Simulation summary

## RbN3 (I4/mcm), on the lattice of KN3
HSE06 results
theoretical VBM–CBM gap: 5.61 eV

## NaAlH4 (Cmcm), on the lattice of NaGaH4
PBEsol results
theoretical VBM–CBM gap: 4.45 eV

## tetragonal Sc<sub>3</sub>Pt<sub>2</sub>Mg (P4/mmm, no. 123)
MS1 results
theoretical VBM–CBM gap: 0.00 eV

## tetragonal YCu<sub>5</sub>As (P4/mmm, no. 123)
r2SCAN results
theoretical VBM–CBM gap: 0.00 eV

## LiBiS2 (R-3m), -0.75% biaxial strain in the (0001) plane
HSE06 results
theoretical VBM–CBM gap: 2.07 eV

## tetragonal AuIn<sub>2</sub> (P4/nmm, no. 129)
PBEsol results
theoretical VBM–CBM gap: 0.00 eV
experiment: AuIn2 (Fm-3m): band gap = 0 eV (a metal, no gap)

## monoclinic CdV<sub>2</sub>Te<sub>4</sub> (C2/m, no. 12), in the unit cell of MgV<sub>2</sub>Te<sub>4</sub>
PBEsol+DMFT results
theoretical VBM–CBM gap: 0.00 eV

## Pb3S2Se (I4/mmm)
HSE12 results
theoretical VBM–CBM gap: 0.97 eV

## orthorhombic Sc<sub>2</sub>AlN<sub>3</sub> (Immm, no. 71), [010] axis strained uniaxially by +3.6%
AK13 results
theoretical VBM–CBM gap: 1.31 eV

## cubic barium fluoride (Fm-3m, no. 225)
DD-PBE0 results
theoretical VBM–CBM gap: 11.38 eV
experiment: band gap = 10.5 eV

## ferroelectric lithium tantalate (R3c, no. 161)
HSE06@PBE results
theoretical VBM–CBM gap: 5.65 eV
experiment: optical gap = 4.64 eV (single crystal, optical absorption)

## monoclinic CdBi<sub>2</sub>Te<sub>2</sub>Se<sub>2</sub> (C2, no. 5)
evGW0@r2SCAN results
theoretical VBM–CBM gap: 0.53 eV

## orthorhombic palladium diantimonide (Pnnm, no. 58), [010] axis strained uniaxially by +1.2%
SCAN results
theoretical VBM–CBM gap: 0.00 eV
experiment: unstrained PdSb2 (Pa-3): band gap = 0 eV (a metal, no gap)

## Rb2LiInBr2Cl4 (P-1)
r2SCAN0 results
theoretical VBM–CBM gap: 5.50 eV

## monoclinic Ni<sub>3</sub>WB<sub>4</sub> (Cm, no. 8)
HSE06 results
theoretical VBM–CBM gap: 0.00 eV

## tetragonal tin(IV) selenide (I-42d, no. 122), [110] axis strained uniaxially by -4.5%
DD-RSH-CAM results
theoretical VBM–CBM gap: 2.60 eV
experiment: unstrained SnSe2 (1T layered hexagonal (trigonal), P-3m1): band gap = 1.0 eV (optical absorption)

## monoclinic Mg<sub>3</sub>CdO<sub>4</sub> (C2/m, no. 12)
LDA results
theoretical VBM–CBM gap: 2.37 eV

## trigonal HgZn<sub>3</sub>S<sub>4</sub> (P3m1, no. 156)
HSE06 results
theoretical VBM–CBM gap: 1.93 eV

## InBiTe2 (R-3m)
HSE06 results
theoretical VBM–CBM gap: 0.00 eV

## orthorhombic Ta<sub>3</sub>Pt<sub>4</sub>Cu (Pmmm, no. 47), in the unit cell of Ta<sub>3</sub>Ru<sub>4</sub>Cu
LDA results
theoretical VBM–CBM gap: 0.00 eV

## MnPtNi4 (Cmmm), -0.75% uniaxial strain along [100]
r2SCAN results
theoretical VBM–CBM gap: 0.00 eV

## CoAu (P4/nmm)
PBEsol results
theoretical VBM–CBM gap: 0.00 eV

## cubic Co<sub>3</sub>Ni (Pm-3m, no. 221), under 4.5 GPa
HISS results
theoretical VBM–CBM gap: 0.00 eV

## Zr3PtCu2Al3 (P-62m)
HSE06 results
theoretical VBM–CBM gap: 0.00 eV

## PdAu (R-3m)
vdW-DF-cx results
theoretical VBM–CBM gap: 0.00 eV

## orthorhombic ScHf<sub>4</sub>Ti (Amm2, no. 38)
r2SCAN results
theoretical VBM–CBM gap: 0.00 eV

## tetragonal MgAl<sub>2</sub>Se<sub>4</sub> (I-42m, no. 121)
LDA results
theoretical VBM–CBM gap: 1.86 eV

## CdZrSeO6 (P312), on the lattice of CdTiSeO6
HSE06 results
theoretical VBM–CBM gap: 3.59 eV

## trigonal SrSbBiO<sub>6</sub> (P312, no. 149)
r2SCAN results
theoretical VBM–CBM gap: 2.28 eV

## trigonal Sc<sub>3</sub>Sb<sub>2</sub>Se (P-3m1, no. 164)
HSE12s+SOC results
theoretical VBM–CBM gap: 0.00 eV

## trigonal MgHgS<sub>2</sub> (P3m1, no. 156), [1-100] axis strained uniaxially by +1.5%
DD-RSH-CAM results
theoretical VBM–CBM gap: 2.00 eV

## rhombohedral Cd<sub>2</sub>Zn<sub>3</sub>S<sub>4</sub>Se (R3m, no. 160)
r2SCAN0 results
theoretical VBM–CBM gap: 3.36 eV